Calculated properties

Within PBE0, Sn3HfO8 in #6 is found to have a calculated bandgap energy of 4.49 eV.
As measured, MgGeN2 (Pna21) has a band gap of 4.28 eV (film, optical transmittance). Within LDA (VWN), MgGeN2 in #156 (+3% biaxial strain in the (0001) plane) is found to have a calculated bandgap energy of 0.00 eV.
Within HSE06 hybrid DFT, a 2D sheet of SnHfS4 (on the lattice of TiSnS4) is found to have a calculated bandgap energy of 1.02 eV.
Within GW (G₀W₀@PBE), CO2 in Fd-3m is found to have a calculated bandgap energy of 6.45 eV.
ordered Mg0.5Zn0.5S in #160 was studied in DFT (PBE), where its calculated bandgap energy equals 2.37 eV.
Within GW (G₀W₀@PBEsol), BiBr in #12 is found to have a calculated bandgap energy of 1.25 eV.
ThSb2 in #129 (on the lattice of ThBi2) was studied in DFT-LDA, where its calculated bandgap energy equals 0.00 eV.
A sheet of ZrNCl (-0.75% uniaxial strain in its plane, at right angles to a shortest lattice vector) was studied in GLLB-SC, where its calculated bandgap energy equals 3.56 eV.
Within PBE+D3(BJ), Al2PAs in Cc is found to have a calculated bandgap energy of 1.45 eV.
Within GW (G₀W₀@PBE), α-SeBr (at 6 GPa) is found to have a calculated bandgap energy of 0.85 eV.
Within HSE06 hybrid DFT, a 2D sheet of ordered W0.5Mo0.5S2 is found to have a calculated bandgap energy of 2.44 eV.
ZrIn2PbO6 in #155 was studied in HSE06@PBE, where its calculated bandgap energy equals 3.28 eV.